compound & space group & system & functional & computed direct gap E$_g$,dir [eV] & measured \\
\hline
BPC$_2$ & P222$_1$ & (110) surface, t$_{film}$ = 14.3 Å & HSE06@PBE & 0.908 & - \\
BaCd$_2$Sb$_2$ & P$\bar{3}$m1 & (10$\bar{1}$1) surface, t$_{film}$ = 7.3 Å & PBEsol & 0.828 & - \\
RbSrCO$_3$F & P$\bar{6}$m2 & (11$\bar{2}$0) surface, t$_{film}$ = 7.9 Å & r2SCAN+D3(BJ) & 4.198 & - \\
InGaS$_2$ & P$\bar{3}$m1 & free-standing 2D crystal, 1 layer thick & HSE06@PBE & 2.957 & - \\
RbKS$_3$ & Cmc2$_1$ & - & PBEsol & 1.393 & - \\
NaSbSSe & R3m & (11-20) surface, 10.2 Å film & PBE & 1.081 & - \\
Li$_3$Al$_2$GaO$_6$ & C2/m & (010) surface, t$_{film}$ = 12.8 Å & PBEsol & 3.468 & - \\
wurtzite InP & P63mc & (10-10) surface, 14.5 Å film & HSE06@PBE & 1.459 & InP (P63mc): band gap = 1.42 eV (nanostructure, 300 K, photoluminescence) \\
tetragonal magnesium dihydride & - & (100) surface, t$_{film}$ = 15.6 Å & HSE06 & 4.683 & - \\
cubic RbBH4 & F-43m & (001) surface, 10.4 Å film & HSE06 & 6.709 & - \\
Al$_2$PAs & R3m & (11$\bar{2}$0) surface, t$_{film}$ = 9.9 Å & HSE06@PBE & 1.959 & - \\
MgZnF4 & Cmmm & (010) surface, 13.5 Å film & HSE06@PBE & 6.378 & - \\